formula; symmetry; case; method; remark; result; experiment
Al6PAs2Sb3; P3m1; +2.25% biaxial strain parallel to (0001); PBEsol; -; CBM effective mass 0.21 mₑ; -
A-type Y2O3; P-3m1; -1% biaxial strain in the (10-10) plane; LDA; -; average volume per atom 12.7 Å³ per atom; unstrained Y2O3 (Ia-3): volume 14.91 Å³/atom (diffraction)
YScAlN3; I4mm; -; revPBE; -; CBM effective mass 0.24 mₑ; -
Li2H6SeSO10; P1; +0.8% biaxial strain parallel to (010); r2SCAN+D3(BJ)-ATM; doubtful: this method may have relaxed the cell to another structure than the given one; calculated E_gap 4.82 eV; -
rhombohedral graphite (C); -; input structure in space group C2/m; rVV10; -; "isotropic shear modulus μ (Hill approximation) 113.0 GPa; VRH Young's modulus 273.2 GPa; elastic tensor component C11 1037 GPa; elastic tensor component C12 182.0 GPa; elastic tensor component C13 -4.07 GPa; elastic tensor component C33 42.20 GPa"; "C (Fd-3m): shear modulus 534 GPa; C (diamond, Fd-3m): Young's modulus 1000 GPa (type IIa)"
Pb2SnZrO6; P4/mmm; -; r2SCAN; -; average volume per atom 14.0 Å³ per atom; -
MnCoTe2; P-3m1; -; PBE; -; E_form -0.03 eV per atom; -
HfTiNb2N4; P2/m; -; r2SCAN; -; "minimum distance from Hf to its nearest neighbors 2.182 Å; longest center-to-vertex distance in the Hf coordination polyhedron 2.185 Å"; -